Computed values

* trigonal AuCu5Sn6 in P-3m1, No. 164, P = 8 GPa: optB88-vdW DOS within ~0.4 eV of EF 0.302 states/eV per atom
* monoclinic FO2RbS in P21/m, No. 11, -1% isotropic strain within the (001) plane: HSE06@PBE computed smallest direct gap 5.719 eV
* Ge2Sc2Te5 in Cm: LDA computed bandgap energy 0.52 eV
* monoclinic CoGeSi3Ti in C2, No. 5: PBEsol E_form -0.28 eV/atom
* cubic H6K2Pt in Fm-3m, No. 225: PBEsol computed smallest direct gap 3.942 eV
* zincblende GaP in F-43m, No. 216: r2SCAN Hill shear modulus 56.06 GPa, Hill Young's modulus EH 139.4 GPa, elastic tensor component C11 143.2 GPa, elastic tensor component C12 64.16 GPa, elastic tensor component C44 70.89 GPa [measured: shear modulus 55.3 GPa (isotropic average of measured elastic constants), Young's modulus 139 GPa (polycrystal, 298 K), C11 141.2 GPa (zincblende, single crystal, 300 K, n-type, 1-8e16 cm-3), C12 62.53 GPa (single crystal, 300 K), C44 70.5 GPa (cubic, single crystal)]
* cubic LiNaSe in F-43m, No. 216: GW (G0W0 from PBE) computed smallest direct gap 4.086 eV
* Rh2O3(II)-type Ga2O3: HSE06@PBE computed smallest direct gap 4.280 eV [measured: Ga2O3 (β, C2/m): smallest direct gap 4.9 eV (ARPES)]
* MgAl2CGe in P3m1, at 3 GPa: LDA volume 14.5 A^3/atom
* 8H-SZn, uniaxial strain ∥ [0001]: +3%: LDA computed smallest direct gap 2.186 eV [measured: unstrained SZn (8H, P63mc): band gap 3.83 eV]
* hexagonal HfSi in P63/mmc, No. 194: PBE unit cell dimension a 3.741 Å, length of lattice vector c 6.650 Å, theoretical density 8.511 g/cc, ⟨dNN⟩ 2.726 Å, smallest first-neighbour distance of hafnium 2.726 Å, longest Hf bond length in the first coordination shell 2.726 Å [measured: HfSi (FeB type, Pnma): density 10.27 g/cm³]
* CaSnTi2O6 in P4/mmm: r2SCAN computed smallest direct gap 1.986 eV
* Sr2SnNbO6 in P4/mmm: SevenNet-0 (machine-learned potential) minimum optical phonon frequency ω_min at the Γ point (imaginary modes negative) 36.72 cm⁻¹
* beta-InSe: PBE0 computed smallest direct gap 1.782 eV [measured: band gap 1.34 eV (as the energy of the lowest free exciton, at 17 K, by optical absorption, on a single crystal)]
* rhombohedral NNaO3 in R32, No. 155, under +4.5% shear between [1-100] and [0001]: PBE ε(0) 6.6 [measured: unstrained NNaO3 (R-3c): static permittivity 5.2 (293 K)]
* orthorhombic Hf3O8V in Immm, No. 71: PET-OMat-S (machine-learned potential) (remark: without LO-TO splitting) highest-frequency Γ mode without LO–TO splitting 782 cm⁻¹
* Ta in Im-3m: LDA compression modulus 216 GPa [measured: bulk modulus 192 GPa (bcc, Vinet fit, Ar pressure medium, high-pressure XRD)]
* orthorhombic O4TiW in Pmn21, No. 31, under +3.6% shear between [010] and [001]: r2SCAN (remark: doubtful: the average over energy may be far from the value at the Fermi level itself, and can even change the other way) DOS within ~0.4 eV of EF 0.399 states/eV per atom
* Cl4Cr3InO4, two-dimensional crystal, -1.5% in-plane biaxial strain: PBE largest local magnetic moment (spin contribution) 3.082 μB
* γ-N4Si3, -2.4% isotropic strain within the (001) plane: HSE06@PBE computed bandgap energy 4.63 eV [measured: unstrained N4Si3 (cubic spinel, Fd-3m): band gap 4.8 eV (powder, soft X-ray absorption and emission spectroscopy)]
* orthorhombic NiSi in Pmmn, No. 59, uniaxial strain ∥ [100]: -0.75%: LDA (VWN) DOS within ~0.2 eV of EF 0.274 states/eV per atom, average Fermi velocity 5.895 10⁵ m/s
* PdPtGe in Pm, -0.8% biaxial strain in the (010) plane: PET-OMAD-S (machine-learned potential) volume 14.9 A^3/atom
* orthorhombic ordered Sn0.2Ge0.1Si0.7 in Imm2, No. 44, under +1.5% shear between [001] and [100]: r2SCAN E_strain 1.011 meV/atom, shearing stress 0.943 GPa
* I2Mn, two-dimensional crystal, ε = +2% along the shortest lattice translation, zero transverse strain: PBEsol ionization potential 5.47 eV
* trigonal Cu2NaO12V6 in P-3, No. 147: PBE+U magnetic moment 0.43 μB/atom
* Bi2Sb2SeTe5, two-dimensional crystal, +0.75% uniaxial strain along the shortest lattice vector: PET-MAD-S 1.6 (machine-learned potential) E_strain 0.261 meV/atom, in-plane uniaxial stress (+ tensile, − compressive) 0.353 N/m
* monoclinic Cd4Ni2Se3Te3 in Pm, No. 6: PBE theoretical density 5.711 g/cc, ⟨dNN⟩ 2.582 Å, unit cell dimension a 7.509 Å, b 4.328 Å, length of lattice vector c 10.62 Å, conventional unit cell angle β 90.43 degrees
* tetragonal CuNd2O4 in I4/mmm, No. 139, uniaxial strain ∥ [100]: +4.5%: PBEsol length of lattice vector c 11.69 Å, theoretical density 7.620 g/cc, ⟨dNN⟩ 2.138 Å, smallest first-neighbour distance of neodymium 2.279 Å, longest Nd bond length in the first coordination shell 2.344 Å, mean lateral strain ε_lat -1.368 % [measured: unstrained CuNd2O4 (CuNd2O4 type, I4/mmm): a = 3.945, c = 12.171 Å (X-ray diffraction); unstrained CuNd2O4 (tetragonal, I4/mmm): density 7.3 g/cm³]
* tetragonal Hf2O8SiW in I-4m2, No. 119: PBEsol (remark: without LO-TO splitting) highest-frequency Γ mode without LO–TO splitting 931 cm⁻¹
* FeMn2CSn in P4/mmm, +1.5% uniaxial strain along [100]: PBE length of lattice vector c 3.886 Å, theoretical density 8.328 g/cc, ⟨dNN⟩ 2.103 Å, smallest first-neighbour distance of tin 2.741 Å, longest Sn bond length in the first coordination shell 2.765 Å, mean lateral strain ε_lat -0.246 %
* hexagonal FeI2P2Ta in P-6m2, No. 187, +0.8% isotropic strain within the (0001) plane: PBE+D3(BJ) volume 20.7 A^3/atom
* hexagonal ordered W0.5Mo0.5Se2 in P-6m2, No. 187: rev-vdW-DF2 elastic tensor component C33 50.03 GPa, elastic tensor component C44 16.97 GPa, ν_VRH 0.207